Simulation summary

the RPA on the volume (on r2SCAN's orbitals) gives Hf1 Sc1 Si2 (Amm2, no. 38) a RPA atomic volume of 17.31 Å³/atom.
the RPA on the volume (on r2SCAN's orbitals) predicts that Cu1 Li3 N2 Sr1 (Imma, no. 74) has a RPA atomic volume of 13.84 Å³/atom.
the RPA on the volume (on r2SCAN's orbitals) predicts that Ba1 Cu2 O2 (I41/amd, no. 141) has a RPA atomic volume of 16.48 Å³/atom. As measured, Ba1 Cu2 O2 (I41/amd) has a volume of 16.48 Å³/atom (diffraction).
the RPA on the volume (on r2SCAN's orbitals) predicts that monoclinic LiYO2 has a RPA atomic volume of 12.90 Å³/atom. Experimentally, it has a volume of 12.87 Å³/atom (diffraction).
the RPA on the volume (on r2SCAN's orbitals) predicts that K3 O6 Sb2 Y1 (P-3m1, no. 164) has a RPA atomic volume of 18.54 Å³/atom.
the RPA on the volume (on r2SCAN's orbitals) predicts that Co1 H1 Li1 O5 P1 (P-1, no. 2) has a RPA atomic volume of 8.83 Å³/atom.
the RPA on the volume (on PBEsol's orbitals) predicts that Na4 O12 Ti5 (P-3, no. 147) has a RPA atomic volume of 11.16 Å³/atom. As measured, Na4 O12 Ti5 (P3) has a volume of 11.15 Å³/atom (295 K, diffraction).
the RPA on the volume (on r2SCAN's orbitals) gives Li3Pd2H4 (C2/m) a RPA atomic volume of 9.11 Å³/atom.
the RPA on the volume (on r2SCAN's orbitals) predicts that Ag1 Ga1 Te3 Zn1 (Cm, no. 8) has a RPA atomic volume of 29.72 Å³/atom.
the RPA on the volume (on PBEsol's orbitals) predicts that Al1 K2 Na1 O3 (C2/m, no. 12) has a RPA atomic volume of 15.69 Å³/atom.
the RPA on the volume (on r2SCAN's orbitals) predicts that B2 Cr1 Nb2 (P4/mbm, no. 127) has a RPA atomic volume of 11.43 Å³/atom.
the RPA on the volume (on PBEsol's orbitals) predicts that ordered K0.8Na0.2Cl (R-3m, no. 166) has a RPA atomic volume of 28.94 Å³/atom.
the RPA on the volume (on r2SCAN's orbitals) predicts that La3 Si4 Th3 (Amm2, no. 38) has a RPA atomic volume of 26.09 Å³/atom.
the RPA on the volume (on r2SCAN's orbitals) gives D022 TaNi3 (I4/mmm) a RPA atomic volume of 12.27 Å³/atom. As measured, it has a volume of 12.26 Å³/atom (diffraction).
the RPA on the volume (on r2SCAN's orbitals) gives Mg8 N6 Zn1 (Fmmm, no. 69) a RPA atomic volume of 16.48 Å³/atom.
the RPA on the volume (on r2SCAN's orbitals) gives B3 Fe1 Nb1 (Cmcm, no. 63) a RPA atomic volume of 8.81 Å³/atom.
the RPA on the volume (on r2SCAN's orbitals) gives Al1 Si2 Th2 (P4/mbm, no. 127) a RPA atomic volume of 22.45 Å³/atom.
the RPA on the volume (on r2SCAN's orbitals) predicts that CsCl-type ScAl has a RPA atomic volume of 19.10 Å³/atom.
the RPA on the volume (on r2SCAN's orbitals) gives As1 Bi2 S1 (R-3m, no. 166) a RPA atomic volume of 25.64 Å³/atom.
the RPA on the volume (on r2SCAN's orbitals) gives Heusler Cu2HfAl (Fm-3m, no. 225) a RPA atomic volume of 14.71 Å³/atom.
the RPA on the volume (on r2SCAN's orbitals) gives Cu2 Li1 (Fd-3m, no. 227) a RPA atomic volume of 13.55 Å³/atom.
the RPA on the volume (on PBEsol's orbitals) predicts that weberite-type Na2Te2O7 has a RPA atomic volume of 12.46 Å³/atom.
the RPA on the volume (on r2SCAN's orbitals) gives Al1 F6 Li3 (Pna21, no. 33) a RPA atomic volume of 9.38 Å³/atom.
the RPA on the volume (on r2SCAN's orbitals) gives ThSi2 (P6/mmm) a RPA atomic volume of 20.28 Å³/atom. Measurements on it find a volume of 19.35 Å³/atom (diffraction).